First-principles data

Task: estimate the DFT (r2SCAN) result for tetragonal TeO2 [P42/mnm].
Answer: mean atomic volume 14.5 Å³/atom
In experiments on TeO2 (P42/mnm), the volume is 14.50 Å³/atom (diffraction).

Q: What does r²SCAN+rVV10 give for monoclinic W2SmCsO8 [C2/c]?
A: The mean atomic volume is 13.9 Å³/atom.

Q: What does hybrid DFT (HSE06) give for SnSe [R-3m]?
A: The mean atomic volume is 32.3 Å³/atom.
Experimentally, SnSe (Fm-3m) has a volume of 27.27 Å³/atom (diffraction).

Task: estimate the DFT (r2SCAN) result for cubic Mo3Al2O12 [Ia-3d].
Answer: mean atomic volume 14.0 Å³/atom

Task: estimate the DFT (r2SCAN) result for Hf3Ta7C6 [Pm].
Answer: mean atomic volume 13.7 Å³/atom

Q: What does DFT (r2SCAN) give for WGaSi [P4/nmm]?
A: The mean atomic volume is 14.3 Å³/atom.

Q: What does hybrid DFT (HSE06) give for AcAlO3 [Pm-3m]?
A: The mean atomic volume is 11.4 Å³/atom.

Task: estimate the DFT (r2SCAN) result for rhombohedral SnTi2PbO6 [R3m].
Answer: mean atomic volume 12.6 Å³/atom

Task: estimate the r²SCAN+rVV10 result for orthorhombic Ir4Os2Mo2TaLi3 [Immm].
Answer: mean atomic volume 13.8 Å³/atom

Task: estimate the DFT (r2SCAN) result for cubic Al2InS4 [Fd-3m].
Answer: mean atomic volume 20.4 Å³/atom

Q: What does r²SCAN+rVV10 give for tetragonal SnIn2CdP4 [I-4]?
A: The mean atomic volume is 25.3 Å³/atom.

Task: estimate the r²SCAN+U result for hexagonal NiBeO3 [P63/mmc].
Answer: mean atomic volume 9.2 Å³/atom

Task: estimate the DFT (r2SCAN) result for orthorhombic TaSc3B6 [Amm2].
Answer: mean atomic volume 10.8 Å³/atom

Q: What does r²SCAN0 give for monoclinic Sc2O3 [C2/m]?
A: The mean atomic volume is 11.9 Å³/atom.
Measurements on Sc2O3 (Ia-3) find a volume of 11.92 Å³/atom (diffraction).

Q: What does r²SCAN+U give for monoclinic OsFeCa2O6 [Cm]?
A: The mean atomic volume is 11.4 Å³/atom.

Q: What does DFT (r2SCAN) give for rhombohedral Sn5As6 [R-3m]?
A: The mean atomic volume is 24.2 Å³/atom.